First-principles data

Within SevenNet-0 (machine-learned potential), Y2BiO2 in I4/mmm is found to have an atomic volume of 21 A^3/atom.

NiPdZrSi$_2$ in I$\bar{4}$m2 was studied in HISS, where its atomic volume equals 14 A^3/atom.

Within r2SCAN meta-GGA, Al$_2$In$_3$PSb$_4$ in R3m ((0001) biaxial strain, ε = +1%) is found to have an atomic volume of 31 A^3/atom.

SnTiBa$_2$O$_6$ in Fm$\bar{3}$m (at 6 GPa) was studied in DFT (PBEsol), where its atomic volume equals 13 A^3/atom.

Within r2SCAN meta-GGA, Sr$_3$BaO$_4$ in Cmmm is found to have an atomic volume of 18 A^3/atom.

Within TM, Al$_3$CoTa$_2$ in R$\bar{3}$m (+0.5% [11$\bar{2}$0] uniaxial strain) is found to have an atomic volume of 14 A^3/atom.

Within BEEF-vdW, SAt in P$\bar{1}$ (remark: doubtful: it relaxed to a cell whose proportions differ from the given one's by over 8%) is found to have an atomic volume of 44 A^3/atom.

In the lab, BiAgCs2Cl6 (Fm-3m) shows a volume of 31.43 Å³/atom (293 K, diffraction). Within SCAN+rVV10, cubic BiAgCs$_2$Cl$_6$ is found to have an atomic volume of 31 A^3/atom.

Within optB88-vdW, ZrTiBr8 in P2 is found to have an atomic volume of 31 A^3/atom.

Ru4GeSi3 in R3 (at 8 GPa) was studied in r2SCAN meta-GGA, where its atomic volume equals 13 A^3/atom.

Ir$_3$RuNi$_2$Sc$_6$ in C2/m was studied in DFT (PBEsol) (remark: doubtful: it relaxed to a cell whose proportions differ from the given one's by over 8%), where its atomic volume equals 16 A^3/atom.

Within MS0, RuWVTa in P4mm is found to have an atomic volume of 15 A^3/atom.

Within r2SCAN meta-GGA, Zn$_3$HgCd$_2$Te$_6$ in P3m1 is found to have an atomic volume of 32 A^3/atom.

Within PET-OMat-S+D3(BJ) (machine-learned potential), MoN2 in P63/mmc is found to have an atomic volume of 9 A^3/atom.

Within r2SCAN+rVV10+SOC, ZnHg$_2$CdTe$_4$ in P$\bar{4}$m2 ((110) biaxial strain, ε = +1%) is found to have an atomic volume of 33 A^3/atom.

Within DFT-LDA, GeSe$_2$ in P6$_3$mc ((0001) biaxial strain, ε = -3%) is found to have an atomic volume of 21 A^3/atom.

ZnCdMn$_2$O$_4$ in I$\bar{4}$2m was studied in PET-OMat-S (machine-learned potential) (remark: not the ground state), where its atomic volume equals 14 A^3/atom.

Experiment gives Bi2O3 (P-421c) a volume of 16.91 Å³/atom (diffraction). Bi$_2$O$_3$ in R$\bar{3}$c was studied in PET-OMat-S (machine-learned potential), where its atomic volume equals 17 A^3/atom.

As measured, CuAu3 (Pm-3m) has a volume of 15.58 Å³/atom (diffraction). CuAu$_3$ in I4/mmm was studied in TM, where its atomic volume equals 16 A^3/atom.

SnSiSSe$_3$ in Cm was studied in rev-vdW-DF2, where its atomic volume equals 24 A^3/atom.

Within r2SCAN meta-GGA, ZrTi$_2$C in P6$_3$/mmc is found to have an atomic volume of 16 A^3/atom.

Pt3CuAl2 in P3m1 was studied in PET-MAD-S 1.6 (machine-learned potential), where its atomic volume equals 15 A^3/atom.

Si$_4$C$_3$Ge in P$\bar{4}$3m was studied in DFT-LDA, where its atomic volume equals 12 A^3/atom.

Experimentally, Sr (Fm-3m) has a volume of 56.32 Å³/atom (diffraction). Within DFT-LDA, fcc Sr is found to have an atomic volume of 49 A^3/atom.